DFT results

Formula; Space group; System; Theory; Result; experiment
johachidolite (CaAlB3O7); -; -; r²SCAN; "D_calc 3.45 g/cm3; signed distance to the hull of all other phases (positive above) -5 meV per atom; energy of cohesion 6.63 eV/atom"; density 3.44 g/cm³ (johachidolite)
CsLiMgI4; I-4, No. 82; -; r²SCAN; E_f -1.43 eV/atom; -
KNbO2S; P4mm, No. 99; -; r2SCAN+rVV10; total magnetic moment per atom 0.00 μ_B/atom; -
Cs2CdHfS4; Fddd, No. 70; -; PBE; total magnetic moment per atom 0.00 μ_B/atom; -
Rb2Zn3SiP4; C222, No. 21; -; r²SCAN; E_f -0.47 eV/atom; -
ScNiSi; Pnma; -; r²SCAN; mean atomic volume 14.7 A^3/atom; volume 14.81 Å³/atom (diffraction)
FeSn3; Cmce; -; PBE; mean atomic volume 22.0 A^3/atom; -
CsFeSeS; C2/m, No. 12; -; r2SCAN+rVV10; mean atomic volume 29.6 A^3/atom; -
TiFeBe4; P-3m1, No. 164; -; r²SCAN; mean atomic volume 9.8 A^3/atom; -
Li13Ga5; Amm2; -; PBE; total magnetic moment per atom 0.00 μ_B/atom; -
NaAcO2; R-3m; -; r²SCAN; E_f -2.76 eV/atom; -
YZnGa; P63/mmc, No. 194; -; r²SCAN; E_f -0.64 eV/atom; -
GdBiThO2; I4mm, No. 107; -; r²SCAN; total magnetic moment per atom 0.00 μ_B/atom; -
Rb3AuSe2; R-3c; -; PBE; mean atomic volume 40.6 A^3/atom; -
ScRu2Si2; Pbcm; -; r²SCAN; K_0 197 GPa; -
VTeSe; P3m1, No. 156; -; r²SCAN; "D_calc 5.80 g/cm3; signed distance to the hull of all other phases (positive above) 92 meV per atom; energy of cohesion 3.81 eV/atom; DOS at E_F 0.45 per eV per atom"; -
MgAl2S4; I-4; -; r²SCAN; high-frequency dielectric constant ε_∞ (r2SCAN) 4.17; -
CrCoAs; P-62m, No. 189; -; PBE; E_f -0.17 eV/atom; -
Ca3Fe4O9; C2/m; -; r2SCAN+U; calculated electronic band gap 1.61 eV; -
LiGe2VO6; P21/c; -; r2SCAN+U; "maximum local magnetic moment 1.50 μB; saturation magnetic polarisation J_s 0.00 T; E(lowest non-FM order) − E(FM) -9 meV per magnetic atom"; ordered moment 1.14 μB (monoclinic pyroxene, antiferromagnetic, powder, for V, neutron scattering)
PtP2H2; Fd-3m, No. 227; -; r2SCAN+rVV10; "D_calc 5.89 g/cm3; signed distance to the hull of all other phases (positive above) 283 meV per atom; energy of cohesion 3.77 eV/atom"; -
CsRbO; F-43m, No. 216; -; r²SCAN; "D_calc 4.60 g/cm3; energy of cohesion 2.47 eV/atom"; -
W2FeCoSi2; Ama2, No. 40; spin-restricted; r²SCAN; K_0 306 GPa; -
Na2CaBi2O5; P1, No. 1; -; HSE06; calculated electronic band gap 2.89 eV; -
NpOs2Al; Fm-3m, No. 225; -; r²SCAN; "shear modulus μ 63.5 GPa; E 173 GPa"; -
AgIO3; Pnma, No. 62; -; HSE06; calculated smallest valence-to-conduction band separation at the same k-point 3.55 eV; AgIO3 (Pca21): band gap 3.4 eV (approximate value)
Ca5Ni2B3N5; P4mm, No. 99; -; PBE; mean atomic volume 13.3 A^3/atom; -
KGaSiO4; P63; -; PBE; mean atomic volume 15.4 A^3/atom; -
MnPtO3; R-3, No. 148; -; r²SCAN; calculated smallest valence-to-conduction band separation at the same k-point 1.23 eV; -
AlTaO4; Cmmm, No. 65; -; PBE; "D_calc 7.09 g/cm3; signed distance to the hull of all other phases (positive above) 68 meV per atom; energy of cohesion 6.87 eV/atom"; AlTaO4 (alumotantite, Pbcn): density 7.47 g/cm³
LaTiSbO; P4/nmm; no spin; r2SCAN+rVV10; mean atomic volume 21.4 A^3/atom; -
ThPtGe; P63mc; -; PBE; E_f -1.10 eV/atom; -